DFT results

crystal, symmetry, case, functional, remark, result, experiment
CuGeO2, #129, -, r2SCAN+rVV10, -, DOS near E_F (about ±0.2 eV) 0.256 states/eV per atom, -
CoCuNi2, #10, -, PBEsol, -, DOS near E_F (about ±0.2 eV) 1.313 states/eV per atom; Fermi-surface average of v_F 2.371 10⁵ m/s; spin polarization ratio near the Fermi energy -72.27 %; maximum atom-resolved spin moment 1.633 μ_B, -
Co3Fe2Ni2Pd, #25, +2.4% shear deformation between [001] and [010], PBE, -, DOS near E_F (about ±0.2 eV) 0.780 states/eV per atom; spin polarization ratio near the Fermi energy -59.48 %; maximum atom-resolved spin moment 2.838 μ_B; energy relative to the unstrained structure 2.723 meV atom⁻¹; shear stress σ_s 3.087 GPa, -
Au3Pd, Pmmn, -, PBEsol, -, DOS near E_F (about ±0.2 eV) 0.282 states/eV per atom, -
HfN3Nb2, #164, -, PBEsol, -, DOS near E_F (about ±0.2 eV) 0.407 states/eV per atom, -
S4SnTi, #115, -, PBE, doubtful, DOS near E_F (about ±0.2 eV) 0.070 states/eV per atom, -
O3-NaO2V, -, -, PBEsol, not the ground state, DOS near E_F (about ±0.2 eV) 0.762 states/eV per atom; Fermi-surface average of v_F 0.928 10⁵ m/s; spin polarization ratio near the Fermi energy 93.42 %; maximum atom-resolved spin moment 1.782 μ_B, "NaO2V (C2/m): ordered moment 0.98 μB (powder, for V)"
Si4Ta3Ti, #221, -, PBE+rVV10L, -, DOS near E_F (about ±0.2 eV) 0.608 states/eV per atom, -